DFT results

Mg₄NiPdAl₂ (P6̄m2), 3:3 superlattice / PBEsol / volume 17.2 Å³/atom
CaCo₂Ga₂ (Fddd) / MACE-MPA-0 (machine-learned potential) / volume 17.5 Å³/atom
BaSrS₆ (Pc), 2:2 superlattice / HSE06 / volume 27.1 Å³/atom
YbPdPtPb (P4/mmm), 1 + 1 superlattice / SCAN / volume 19.0 Å³/atom
NbAsP (Cm) / r2SCAN+SOC / volume 17.1 Å³/atom
Zr₂B (R3̄m) / r²SCAN / volume 17.0 Å³/atom
quaternary Heusler MnFeCoGa (F4̄3m), 1:1 superlattice / LDA / volume 10.7 Å³/atom
SrAuSnPb (Amm2), 1:1 superlattice / PBEsol / volume 28.3 Å³/atom
CaMnO₂ (Pmmn), 2:2 superlattice / r²SCAN / volume 12.3 Å³/atom
cubic perovskite yttrium orthoaluminate / SevenNet-l3i5 (machine-learned potential) / volume 10.3 Å³/atom; vs observed: YAlO3 (P63/mmc): volume = 12.34 Å³/atom (diffraction)
PbMgSeTe (P6₃mc) / PBEsol / volume 31.3 Å³/atom
ω-molybdenum / PET-OMAD-S (machine-learned potential) / volume 15.6 Å³/atom; vs observed: Mo (Im-3m): volume = 15.57 Å³/atom (diffraction)
Cs2NiRhS4 (P2/m), 3 + 3 superlattice / r²SCAN / volume 22.3 Å³/atom
Sc₂C₃N₆ (C2/m) / PET-OMAD-S (machine-learned potential) / volume 10.8 Å³/atom
Zr₄S₅Se₂Te (P3m1) / rev-vdW-DF2 / volume 24.3 Å³/atom
EuLiTeH (P4/nmm) / r²SCAN / volume 20.8 Å³/atom
Ir₂SnGe (P3̄m1), 2:2 superlattice / PBEsol / volume 17.7 Å³/atom
Y₂SnGe (Amm2), 3:3 superlattice / PBEsol / volume 24.3 Å³/atom
Ag2CuNi (Cmm2), 2 + 2 superlattice / PET-OMat-S (machine-learned potential) / volume 14.5 Å³/atom
Rb₂SrCaAs₂ (P4̄m2) / SCAN / volume 37.2 Å³/atom
YNi (P6₃/mmc) / SevenNet-0 (machine-learned potential) / volume 21.1 Å³/atom; vs observed: YNi (Pnma): volume = 20.34 Å³/atom (diffraction)
TaWRu₄In₂ (P3̄m1), 3:3 superlattice / r²SCAN / volume 15.7 Å³/atom
AgAuAl₂S₄ (P3m1), 2:2 superlattice / HSE06 / volume 18.3 Å³/atom
KRbCu2C4 (P4/mmm), 2 + 2 superlattice / r²SCAN / volume 23.7 Å³/atom
BaLaCuSe₃ (P2₁/m) / r²SCAN / volume 29.4 Å³/atom
CoPt2Al2 (Imm2) / EAM (force field) / volume 14.5 Å³/atom
Ta₄Al₃Si₃ (P2/c), 2:2 superlattice / r²SCAN / volume 15.6 Å³/atom
Ta₂Nb₅V₅ (P2/c), 2:2 superlattice / PET-OMat-S (machine-learned potential) / volume 16.4 Å³/atom
Er2SbSe (R-3m) / r²SCAN (remark: doubtful: the cells may be in different spin or electronic states, so their differences needn't come from the stated change) / volume 27.9 Å³/atom
SnSi₂Ge₂C (Pm), 1:1 superlattice / r²SCAN / volume 19.2 Å³/atom
W₃Au (Pm3̄n) / PET-OMAD-S (machine-learned potential) / volume 15.8 Å³/atom
InCu₅ (P3̄m1) / MACE-MPA-0 (machine-learned potential) / volume 14.3 Å³/atom